compound	symmetry	system	functional	result	measured
LiRbK2OI2	I4mm	-	DFT (PBEsol)	computed minimum vertical band gap 1.786 eV	-
BeMg4Se5	I-4	-	DD-r2SCANH	computed minimum vertical band gap 4.638 eV	-
NbRhSn	F-43m	-	MS2	computed minimum vertical band gap 1.100 eV	-
NaGaSnO4	I-4	at the lattice parameters of NaGaGeO4	DFT (r2SCAN)	computed minimum vertical band gap 3.028 eV	-
Hg3ZnS3Te	R3m	-	hybrid DFT (HSE06)	computed minimum vertical band gap 0.683 eV	-
2H-YCuO2	P63/mmc	-	AM05	computed minimum vertical band gap 2.689 eV	-
β-BeO	-	-	evGW@r2SCAN	computed minimum vertical band gap 11.08 eV	BeO (P63mc): band gap = 10.6 eV
AgZnGaSe3	Cm	-	hybrid DFT (HSE06)	computed minimum vertical band gap 1.138 eV	-
PbZn3Se4	P-43m	-	HISS+SOC	computed minimum vertical band gap 2.208 eV; hole conductivity effective mass (directional harmonic mean) 0.530 mₑ	-
KH2N	P21/m	-	PBEsol+D3(BJ)	computed minimum vertical band gap 2.248 eV	-
Sn3NO4F3	R3	external pressure of 2.5 GPa	HISS	computed minimum vertical band gap 2.976 eV	-
rhombohedral Al4C3	-	-	DSH	computed minimum vertical band gap 3.072 eV	-
Sr2CN2I2	C2/m	at the lattice parameters of Ba2CN2I2	hybrid DFT (HSE06)	computed minimum vertical band gap 4.815 eV	-
NbVO5	Ama2	ε_biax = +3.6% in the (001) plane	hybrid DFT (HSE06)	computed minimum vertical band gap 3.376 eV	-
Cs2KCl3	P-3m1	at the lattice parameters of Cs2KBr3	MS0	computed minimum vertical band gap 5.264 eV	-
reidite (ZrSiO4)	I41/a	under biaxial strain of +2.4% in the (001) plane, other dimensions fixed	DD-PBE0	computed minimum vertical band gap 6.444 eV	-
scheelite-type BaWO4	-	-	DSH	computed minimum vertical band gap 8.163 eV	-
PtSe2I6	P-1	on the lattice of PtSe2Br6	HSE06+D3(BJ)	computed minimum vertical band gap 1.542 eV	-
CaMg2NSb	P4/mmm	-	MN15	computed minimum vertical band gap 2.284 eV; median optical transition energy 5.689 eV	-
RbK2ReO4	I-4	external pressure of 5 GPa	GW (G₀W₀@r2SCAN)	computed minimum vertical band gap 5.062 eV	-
Na2HgCl4	Cmmm	-	DFT (PBEsol)	computed minimum vertical band gap 2.500 eV	-
GaVO4	I-4	-	hybrid DFT (HSE06)	computed minimum vertical band gap 5.335 eV	-
MgHgZnCdTe4	Cm	ε_biax = -2% in the (010) plane	PBEsol+D3(BJ)	computed minimum vertical band gap 0.564 eV	-
ordered PbS0.5Se0.5	I-42d	-	DFT-LDA	computed minimum vertical band gap 0.147 eV	PbS0.5Se0.5 (alloy, Fm-3m): band gap = 0.33 eV (300 K)